Computed values

rock salt thorium monosulfide was studied in HSE, where its lattice constant a equals 5.686 Å. As measured, ThS (Fm-3m) has a = 5.68 Å (rock-salt). Within GGA-PBE, defect chalcopyrite zinc gallium selenide is found to have a lattice constant a of 5.635 Å and a lattice constant c of 11.076 Å. As measured, it has a = 5.496, c = 10.99 Å (thiogallate). Within HSE, orthorhombic silver sulfate (space group Fddd, orthorhombic) is found to have a lattice constant a of 5.815 Å, a lattice constant b of 10.936 Å and a lattice constant c of 12.512 Å. Experimentally, it has a = 5.796, b = 10.224, c = 12.667 Å (diffraction, on the paper's own axes). cubic germanium telluride (space group Fm$\bar{3}$m, cubic) was studied in HSE, where its lattice constant a equals 5.954 Å. In the lab, it shows a = 6.01 Å (rocksalt). cotunnite-type barium iodide was studied in HSEsol, where its lattice constant a equals 8.781 Å, its lattice constant b equals 5.281 Å and its lattice constant c equals 10.591 Å. In the lab, it shows a = 8.922, b = 5.304, c = 10.695 Å (diffraction, on the paper's own axes). Within r²SCAN, monoclinic EuKSiS$_{4}$ (space group P2$_{1}$, monoclinic) is found to have a lattice constant a of 6.574 Å, a lattice constant b of 6.713 Å, a lattice constant c of 8.575 Å and a cell angle β of 107.30 degrees. Within AM05, tetragonal CdSr$_{2}$Ge$_{2}$OS$_{6}$ (space group P$\bar{4}$2$_{1}$m, tetragonal) is found to have a lattice constant a of 9.643 Å and a lattice constant c of 6.195 Å. When CdSr2Ge2OS6 (P-421m) is measured, a = 9.573 Å (tetragonal). orthorhombic NiYGe$_{3}$ (space group Cmmm, orthorhombic) was studied in GGA-PBEsol, where its lattice constant a equals 4.052 Å, its lattice constant b equals 21.427 Å and its lattice constant c equals 4.035 Å. Measurements on it find a = 4.054, b = 21.52, c = 4.062 Å (orthorhombic SmNiGe3-type, 300 K, Cmmm setting, powder x-ray diffraction with Si reference, on the paper's own axes). Within PBE0, orthorhombic molybdenum diiodide (space group Cmce, orthorhombic) (remark: it relaxed far from the starting structure) is found to have a lattice constant a of 17.415 Å, a lattice constant b of 12.779 Å and a lattice constant c of 12.772 Å. Measurements on it find a = 15.803, b = 12.562, c = 12.562 Å (diffraction, on the paper's own axes). Within rVV10, chalcopyrite ZnSnAs2 (space group I-42d) is found to have a lattice constant a of 5.969 Å and a lattice constant c of 12.006 Å. In experiments on it, a = 5.852 Å. Within MS2, hexagonal rhenium tetraboride (space group P6$_{3}$/mmc, hexagonal) is found to have a lattice constant a of 2.910 Å and a lattice constant c of 10.796 Å. Experimentally, it has a = 2.93, c = 10.815 Å (hexagonal, puckered boron layers linked by B2 dumbbells, 300 K, synchrotron powder XRD). Within r²SCAN, Ni3Sn-type Mg$_{0.75}$Cd$_{0.25}$ is found to have a lattice constant a of 6.246 Å and a lattice constant c of 5.037 Å. Experiment gives Mg0.75Cd0.25 (P63/mmc) a = 6.306, c = 5.08 Å (DO19). Within HSE, monoclinic Ca$_{2}$Mg$_{5}$Si$_{8}$O$_{24}$H$_{2}$ (space group C2/m, monoclinic) is found to have a lattice constant a of 9.904 Å, a lattice constant b of 18.066 Å, a lattice constant c of 5.289 Å and a cell angle β of 104.42 degrees. Within optB86b-vdW, monoclinic iodine monochloride (space group P2$_{1}$/c, monoclinic) is found to have a lattice constant a of 11.769 Å, a lattice constant b of 4.291 Å, a lattice constant c of 11.812 Å and a cell angle β of 116.87 degrees. Within revPBE+D3, pyrite FeS2 (space group Pa-3) is found to have a lattice constant a of 5.321 Å. In the lab, it shows a = 5.417 Å (pyrite). B2 cesium iodide was studied in MS2, where its lattice constant a equals 4.606 Å. Measurements on it find a = 4.57 Å (298 K). Within PBE+D3, Ti3GeC2 (space group P63/mmc) is found to have a lattice constant a of 3.061 Å and a lattice constant c of 17.682 Å. When Ti3GeC2 (P63/mmc) is measured, a = 3.084, c = 17.8 Å (powder, energy-dispersive XRD). Within r²SCAN, monoclinic Li2ZrO3 (space group C2/c) is found to have a lattice constant a of 5.375 Å and a cell angle β of 112.07 degrees. Measurements on it find a = 5.422, b = 9.022, c = 5.419 Å (neutron powder diffraction, on the paper's own axes). half-Heusler NiMnSb (space group F$\bar{4}$3m, cubic) was studied in rVV10, where its lattice constant a equals 5.949 Å. Experiment gives it a = 5.925 Å (C1b half-Heusler). cubic SnNiCu$_{2}$ (space group Fm$\bar{3}$m, cubic) was studied in GGA-PBE, where its lattice constant a equals 6.078 Å. In the lab, it shows a = 5.964 Å (diffraction). LuPd3 (space group Pm-3m) was studied in PBE0, where its lattice constant a equals 4.065 Å. Experiment gives it a = 4.029 Å (diffraction). spinel-type potassium tetracyanocadmate was studied in vdW-DF-cx, where its lattice constant a equals 12.895 Å. In the lab, it shows a = 12.87 Å (H1_1 (spinel type), diffraction). Within RPBE, Mg2Cu (space group Fddd) is found to have a lattice constant a of 5.341 Å, a lattice constant b of 9.158 Å and a lattice constant c of 18.545 Å. Experimentally, it has a = 9.07 Å (oF48, on the paper's own axes). CsCl-type RuHf was studied in revPBE, where its lattice constant a equals 3.263 Å. In the lab, it shows a = 3.233 Å (diffraction). Within r2SCAN0, cubic boron arsenide is found to have a lattice constant a of 4.760 Å. Experimentally, it has a = 4.777 Å (cubic, 298 K). Within r2SCAN+D4, cubic PdErSb (space group F$\bar{4}$3m, cubic) is found to have a lattice constant a of 6.499 Å. Experimentally, it has a = 6.472 Å (single crystal, single-crystal X-ray diffraction). Mn5Si3-type Zr$_{5}$Si$_{3}$ was studied in revPBE+D3, where its lattice constant a equals 7.879 Å and its lattice constant c equals 5.462 Å. As measured, it has a = 7.885, c = 5.558 Å (Mn5Si3 type). Within BLYP, double perovskite lanthanum magnesium titanate is found to have a lattice constant a of 5.635 Å, a lattice constant b of 5.730 Å, a lattice constant c of 9.781 Å and a cell angle β of 125.11 degrees. In the lab, it shows a = 5.564 Å (powder XRD, on the paper's own axes). Within r2SCAN+D4, monoclinic CdNa$_{2}$Ge$_{2}$Se$_{6}$ (space group Cc, monoclinic) is found to have a lattice constant a of 7.588 Å, a lattice constant b of 13.242 Å, a lattice constant c of 12.168 Å and a cell angle β of 98.50 degrees. Within B3LYP, orthorhombic Mn$_{3}$B$_{4}$ (space group Immm, orthorhombic) is found to have a lattice constant a of 2.954 Å, a lattice constant b of 3.102 Å and a lattice constant c of 13.005 Å. Experiment gives it a = 2.96, b = 3.032, c = 12.86 Å (diffraction, on the paper's own axes). Within revPBE, titanium nitride is found to have a lattice constant a of 4.266 Å. When TiN (Fm-3m) is measured, a = 4.235 Å (NaCl type). Within r2SCAN+rVV10, Cs2TeI6 (space group Fm-3m) is found to have a lattice constant a of 11.683 Å. Experimentally, it has a = 11.72 Å (cubic).